Formula & Space group & System & Functional & Remark & Calculated lowest direct band-gap energy E$_{dir}$ [eV] & lab value \\
\hline
Zn$_{5}$CaO$_{6}$ & P3m1 & - & PBEsol & - & 0.829 & - \\
rock-salt LiCl & Fm$\bar{3}$m & - & PBE0@PBE & - & 8.663 & band gap 9.4 eV (NaCl structure) \\
ordered In$_{0.25}$Ga$_{0.75}$N & P3m1 & -2.4% uniaxial strain along [0001] & HSE06@PBE & - & 1.610 & In0.25Ga0.75N (alloy, wurtzite, P63mc): band gap 2.71 eV (film, spectroscopic ellipsometry) \\
delafossite InCuO$_{2}$ & - & - & HSEsol & - & 2.337 & - \\
ordered In$_{0.5}$Ga$_{0.5}$S & Pm & - & HSE06@PBE & - & 1.803 & - \\
Al7N2P3As2 & Imm2 & +3% uniaxial strain along [001] & LDA & doubtful: the gap is so narrow that the bands may be crossed or inverted & 0.092 & - \\
Cd$_{2}$CaP$_{2}$ & P$\bar{3}$m1 & +2% biaxial strain in the (0001) plane, other dimensions held & HSE06@PBE & - & 1.463 & unstrained Cd2CaP2 (P-3m1): band gap 1.58 eV (powder, photoluminescence) \\
AlBN$_{2}$ & R3m & at 2.5 GPa & GW (G₀W₀@PBE) & - & 5.496 & - \\
SbTiNbO$_{6}$ & P$\bar{1}$ & +0.5% biaxial strain in the (001) plane & r²SCAN & - & 2.553 & - \\
BaPbSn2O6 & Amm2 & -1% biaxial strain in the (001) plane & HSE06 & - & 3.530 & - \\
Ti$_{2}$ZrPb$_{3}$O$_{9}$ & Pmm2 & +1.6% biaxial strain in the (001) plane & PBE & - & 2.379 & - \\
TaBiPb$_{2}$O$_{6}$ & R$\bar{3}$ & - & r²SCAN & - & 2.303 & - \\
ordered In$_{0.75}$Ga$_{0.25}$Te & Pm & - & HSE06@PBE & - & 0.780 & - \\
anti-Ruddlesden-Popper Ca4Sb2O & I4/mmm & -2% biaxial strain in the (001) plane & PBE+D4 & - & 1.113 & - \\
HfSi$_{2}$GeO$_{8}$ & Cm & - & HSE06@PBE & - & 5.513 & - \\
PbCdMg$_{2}$O$_{4}$ & P4mm & - & PBE0@PBE & - & 2.900 & - \\
RbLaS2 & R-3m & +1.6% uniaxial strain along [0001] & PBE & - & 2.795 & - \\
SrLi$_{4}$N$_{2}$ & I4$_{1}$/amd & -1.5% biaxial strain in the (001) plane, other dimensions held & PBEsol & - & 1.296 & - \\
SnO$_{2}$ & R32 & - & HSE06 & - & 3.720 & SnO2 (P42/mnm): band gap 3.6 eV (bulk) \\
Cd$_{4}$SbB$_{3}$O$_{10}$ & Cm & -3% biaxial strain in the (010) plane, other dimensions held & HSE06@PBE & - & 3.962 & - \\
SnSrF$_{4}$ & R$\bar{3}$m & - & PBE & - & 3.974 & - \\
ordered AlP$_{0.5}$As$_{0.5}$ & R3m & +2% biaxial strain in the (0001) plane & GW (G₀W₀@PBE) & - & 2.684 & - \\
SnHf$_{3}$S$_{8}$ & P$\bar{3}$m1 & - & HSE06 & - & 2.492 & - \\
open-framework Si (Si24) & - & - & HSE03 & - & 0.997 & smallest direct gap 1.51 eV (single crystal, optical absorption) \\
InGaN2 & P3m1 & - & HSE06 & - & 1.231 & In0.5Ga0.5N (alloy, wurtzite, P63mc): band gap 1.75 eV (film, 295 K, optical absorption) \\
InGa$_{2}$N$_{3}$ & Immm & - & PBEsol & - & 0.487 & - \\
ordered Al$_{0.5}$Ga$_{0.5}$N & P3m1 & - & HSE06 & - & 4.171 & - \\
AlLuO$_{3}$ & I4/mcm & - & PBE & - & 4.049 & - \\
ordered Sn$_{0.2}$Si$_{0.3}$Ge$_{0.5}$ & I$\bar{4}$m2 & -1.2% biaxial strain in the (001) plane & PBEsol & doubtful: the gap is so narrow that the bands may be crossed or inverted & 0.078 & - \\
cubic diamond (C) & - & +1% biaxial strain in the (001) plane & PBE+D3(BJ) & - & 5.374 & unstrained C (diamond, Fd-3m): smallest direct gap 7.0 eV (approximate, optical spectrum threshold) \\
ordered Ga$_{0.2}$Al$_{0.8}$P & I$\bar{4}$m2 & -1% biaxial strain in the (001) plane & HSE06 & - & 2.492 & - \\
InGaO$_{3}$ & P6$_{3}$/mmc & - & HSEsol & - & 3.054 & InGaO3 (β-Ga2O3 type, C2/m): band gap 3.3 eV (approximate) \\